First-principles data

Ni4Ba3C16 in Fmmm
functional: r2SCAN+rVV10
formation energy per atom: -0.04 eV/atom

Hf5Nb3Te4 in P4mm
functional: r2SCAN+rVV10
formation energy per atom: -0.55 eV/atom

Ni2Ta3Te4 in P2/m
functional: r2SCAN+rVV10
formation energy per atom: -0.30 eV/atom

RbS in Pbam
functional: r2SCAN+rVV10
formation energy per atom: -1.10 eV/atom

Nb3SI7 in P3m1
functional: r2SCAN+D3
formation energy per atom: -0.76 eV/atom

zinc-blende BP in F-43m
functional: GGA-PBE
formation energy per atom: -0.43 eV/atom
experiment: formation enthalpy = -115 kJ/mol (give or take 0.024, from β-rhombohedral boron and white phosphorus, at 298 K, by fluorine combustion calorimetry)

Ga2BeSe4 in I-4
functional: GGA-PBE
formation energy per atom: -0.65 eV/atom

Ag3Au2Ga5O10 in R3m
functional: r²SCAN
formation energy per atom: -1.39 eV/atom

NaCo4S4 in I4/m
functional: GGA-PBE
formation energy per atom: -0.50 eV/atom

MoBO3 in R-3c
functional: r²SCAN
formation energy per atom: -2.17 eV/atom

AlEuLiF6 in F-43m
functional: r2SCAN+rVV10
formation energy per atom: -3.82 eV/atom

Ga5P3Se3 in I2_12_12_1
functional: HSE
formation energy per atom: -0.60 eV/atom

AuCsSe2 in P4/mbm
functional: HSE
formation energy per atom: -0.67 eV/atom

CoNa2H5 in Fmm2
functional: r²SCAN
formation energy per atom: -0.06 eV/atom

Ga4V2Lu in I4/mmm
functional: r²SCAN
formation energy per atom: -0.50 eV/atom

TaZnO3F in P-1
functional: r2SCAN+rVV10
formation energy per atom: -2.77 eV/atom